Simulation summary

PBE+D3(BJ) run on TaMoS4 in C2/m, monoclinic finished: lattice constant a = 24.48 Å, lattice constant b = 3.232 Å, lattice constant c = 5.605 Å, density = 6.230 g/cm³, mean distance to the nearest neighbour = 2.421 Å, β of the conventional cell = 103.1 °
PBEsol run on YRu3Si2 in P6/mmm, hexagonal finished: lattice constant a = 5.482 Å, lattice constant c = 3.622 Å, density = 7.895 g/cm³, mean distance to the nearest neighbour = 2.532 Å, shortest distance from Si to its first shell of neighbours = 2.405 Å, longest distance from Si to its first shell of neighbours = 2.405 Å
r2SCAN run on rock-salt CaS in Fm-3m, cubic, at 3 GPa finished: lattice constant a = 5.620 Å, density = 2.699 g/cm³, mean distance to the nearest neighbour = 2.810 Å, shortest distance from Ca to its first shell of neighbours = 2.810 Å, longest distance from Ca to its first shell of neighbours = 2.810 Å, change in volume = -4.358 % [lab value: CaS (Fm-3m) at ambient pressure: a = 5.689 Å (powder, X-ray diffraction); CaS (oldhamite, Fm-3m) at ambient pressure: density = 2.58 g/cm³ (specific gravity)]
PBE run on HfWMo2N4 in P2/m, monoclinic, at 6 GPa finished: lattice constant a = 4.963 Å, lattice constant b = 2.902 Å, lattice constant c = 5.754 Å, density = 12.23 g/cm³, mean distance to the nearest neighbour = 2.186 Å, shortest distance from N to its first shell of neighbours = 2.169 Å
PBEsol run on ordered Cd0.5Zn0.5WO4 in P2, monoclinic finished: lattice constant a = 4.825 Å, lattice constant b = 5.830 Å, lattice constant c = 4.984 Å, density = 7.977 g/cm³, mean distance to the nearest neighbour = 1.884 Å, β of the conventional cell = 90.95 °
PBEsol run on BeMg3O4 in P3m1, trigonal finished: lattice constant a = 3.161 Å, lattice constant c = 9.891 Å, density = 2.832 g/cm³, mean distance to the nearest neighbour = 1.840 Å
PBEsol run on NaTiNBr in R3m, rhombohedral finished: lattice constant a = 3.305 Å, lattice constant c = 20.04 Å, density = 4.328 g/cm³, mean distance to the nearest neighbour = 2.354 Å, shortest distance from Na to its first shell of neighbours = 2.571 Å, longest distance from Na to its first shell of neighbours = 2.571 Å
PBEsol run on HfTi2VSi4 in Pmm2, orthorhombic finished: lattice constant a = 3.572 Å, lattice constant b = 7.380 Å, lattice constant c = 4.521 Å, density = 6.096 g/cm³, mean distance to the nearest neighbour = 2.561 Å
r2SCAN run on NaY2FeO6 in R-3, rhombohedral, -1.5% uniaxial strain along [0001] finished: lattice constant a = 5.609 Å, lattice constant c = 12.65 Å, density = 5.096 g/cm³, mean distance to the nearest neighbour = 1.959 Å, shortest distance from O to its first shell of neighbours = 1.845 Å, longest distance from O to its first shell of neighbours = 1.845 Å
PBE run on ordered Ge0.9375Si0.0625 in P3m1, trigonal, +2.4% biaxial strain in the (0001) plane finished: lattice constant a = 4.156 Å, lattice constant c = 26.39 Å, density = 4.700 g/cm³, mean distance to the nearest neighbour = 2.501 Å, shortest distance from Si to its first shell of neighbours = 2.462 Å, longest distance from Si to its first shell of neighbours = 2.513 Å
r2SCAN run on defect chalcopyrite ZnGa2S4, +1% biaxial strain in the (001) plane finished: lattice constant a = 5.360 Å, lattice constant c = 10.29 Å, density = 3.742 g/cm³, mean distance to the nearest neighbour = 2.294 Å, shortest distance from Ga to its first shell of neighbours = 2.284 Å, longest distance from Ga to its first shell of neighbours = 2.292 Å [lab value: unstrained ZnGa2S4 (defect chalcopyrite, I-4): density = 3.8 g/cm³ (structure uncertain); unstrained ZnGa2S4 (thiogallate, I-4): a = 5.274, c = 10.44 Å]
PBE run on PbSi9 in R3m, rhombohedral, at 4 GPa finished: lattice constant a = 3.886 Å, lattice constant c = 48.30 Å, density = 3.627 g/cm³, mean distance to the nearest neighbour = 2.357 Å, shortest distance from Si to its first shell of neighbours = 2.312 Å, longest distance from Si to its first shell of neighbours = 2.632 Å
PBEsol run on Mg5ZnO6 in Cmmm, orthorhombic, at 7.5 GPa finished: lattice constant a = 4.163 Å, lattice constant b = 12.49 Å, lattice constant c = 4.163 Å, density = 4.340 g/cm³, mean distance to the nearest neighbour = 2.072 Å, shortest distance from Zn to its first shell of neighbours = 2.081 Å
PBE+U run on Sr4Fe6O13 in Fmm2, orthorhombic finished: lattice constant a = 13.38 Å, lattice constant b = 13.39 Å, lattice constant c = 9.461 Å
PBE run on Hf9MoCr3Mn in P63/mmc, hexagonal finished: lattice constant a = 8.577 Å, lattice constant c = 8.186 Å
PBE run on high-temperature clinoenstatite (MgSiO3) in C2/c finished: lattice constant a = 10.22 Å, lattice constant b = 8.860 Å, lattice constant c = 5.386 Å, density = 2.966 g/cm³, mean distance to the nearest neighbour = 1.718 Å, β of the conventional cell = 112.8 ° [lab value: MgSiO3 (enstatite, Pbca): density = 3190 kg/m³]
PBEsol run on ordered Sn0.5Si4.5C in Cm, monoclinic finished: lattice constant a = 12.23 Å, lattice constant b = 3.588 Å, lattice constant c = 10.34 Å, density = 3.186 g/cm³, mean distance to the nearest neighbour = 2.086 Å, β of the conventional cell = 114.7 °
PBEsol run on 8H-ZnS in P63mc, hexagonal finished: lattice constant a = 3.788 Å, lattice constant c = 24.77 Å, density = 4.206 g/cm³, mean distance to the nearest neighbour = 2.320 Å [lab value: a = 3.82, c = 24.96 Å (8H); ZnS (phase not stated): density = 3980 kg/m³, or 3.98 g/cm³ (298 K)]
PBE run on Tl2LiInCl6 in P-3m1, at 4 GPa finished: lattice constant a = 6.789 Å, lattice constant c = 5.902 Å, density = 5.239 g/cm³, mean distance to the nearest neighbour = 2.669 Å, shortest distance from In to its first shell of neighbours = 2.502 Å, longest distance from In to its first shell of neighbours = 2.502 Å
PBEsol run on BaSrBi in I4/mmm, tetragonal, +2% biaxial strain in the (001) plane finished: lattice constant a = 5.167 Å, lattice constant c = 18.37 Å, density = 5.877 g/cm³, mean distance to the nearest neighbour = 3.427 Å, shortest distance from Bi to its first shell of neighbours = 3.329 Å, longest distance from Bi to its first shell of neighbours = 3.735 Å
r2SCAN run on CaCo2O4 in Pnma, orthorhombic finished: lattice constant a = 8.780 Å, lattice constant b = 2.905 Å, lattice constant c = 10.26 Å, density = 5.630 g/cm³, mean distance to the nearest neighbour = 1.971 Å, shortest distance from Ca to its first shell of neighbours = 2.322 Å [lab value: a = 8.789, b = 2.901, c = 10.282 Å (powder X-ray diffraction, on the paper's own axes)]
PBEsol run on Co5Pd in Cm, monoclinic, spins ferromagnetic finished: lattice constant a = 9.216 Å, lattice constant b = 2.536 Å, lattice constant c = 5.949 Å, density = 9.919 g/cm³, mean distance to the nearest neighbour = 2.433 Å, β of the conventional cell = 105.0 °
PBE run on ordered Cs0.5Rb0.5Fe2As2 in Cmmm, orthorhombic, -1.2% biaxial strain in the (100) plane finished: lattice constant a = 5.344 Å, lattice constant b = 15.09 Å, lattice constant c = 5.246 Å, density = 5.822 g/cm³, mean distance to the nearest neighbour = 2.579 Å, shortest distance from Cs to its first shell of neighbours = 3.535 Å
PBEsol run on ordered Mg0.5Zn0.5Bi2O6 in Pm, monoclinic, -1.6% biaxial strain in the (001) plane finished: lattice constant a = 5.259 Å, lattice constant b = 7.728 Å, lattice constant c = 5.783 Å, density = 7.897 g/cm³, mean distance to the nearest neighbour = 2.077 Å, shortest distance from Bi to its first shell of neighbours = 2.076 Å
PBE run on TiCrO3 in R32, rhombohedral finished: lattice constant a = 4.991 Å, lattice constant c = 14.11 Å, density = 4.840 g/cm³, mean distance to the nearest neighbour = 1.991 Å, shortest distance from Cr to its first shell of neighbours = 1.980 Å, longest distance from Cr to its first shell of neighbours = 2.039 Å
PBEsol run on TiW3C2N2 in P3m1, trigonal, +0.8% uniaxial strain along [1-100] finished: lattice constant a = 2.898 Å, lattice constant c = 11.21 Å, density = 13.35 g/cm³, mean distance to the nearest neighbour = 2.157 Å, shortest distance from W to its first shell of neighbours = 2.132 Å, longest distance from W to its first shell of neighbours = 2.217 Å
PBE+D3(BJ) run on ordered GaTe0.5Se0.25S0.25 in P3m1, trigonal finished: lattice constant a = 3.901 Å, lattice constant c = 16.03 Å, density = 5.072 g/cm³, mean distance to the nearest neighbour = 2.495 Å
rVV10 run on ordered Sn0.5Ge0.5Se2 in P-3m1, trigonal finished: lattice constant a = 3.837 Å, lattice constant c = 11.84 Å, density = 5.578 g/cm³, mean distance to the nearest neighbour = 2.718 Å
r2SCAN run on ordered NbW0.75Mo0.25 in Pm, monoclinic, -4.5% biaxial strain in the (001) plane finished: lattice constant a = 2.673 Å, lattice constant b = 8.682 Å, lattice constant c = 5.636 Å, density = 13.05 g/cm³, mean distance to the nearest neighbour = 2.673 Å, shortest distance from W to its first shell of neighbours = 2.673 Å
PBEsol run on ThCo2Sn2 in P4/nmm, tetragonal, spins ferromagnetic finished: lattice constant a = 4.388 Å, lattice constant c = 9.885 Å, density = 10.25 g/cm³, mean distance to the nearest neighbour = 2.625 Å
r2SCAN run on Ag2Cu3Al3 in C2/m finished: lattice constant a = 9.384 Å, lattice constant b = 4.511 Å, lattice constant c = 5.683 Å, density = 7.101 g/cm³, mean distance to the nearest neighbour = 2.550 Å, β of the conventional cell = 108.7 °
PBEsol run on SiO2 in Fd-3m finished: lattice constant a = 7.430 Å, density = 1.946 g/cm³, mean distance to the nearest neighbour = 1.609 Å [lab value: a = 7.12 Å (cristobalite (C9 type)), density = 2.2 g/cm³ (β-cristobalite, high-temperature form)]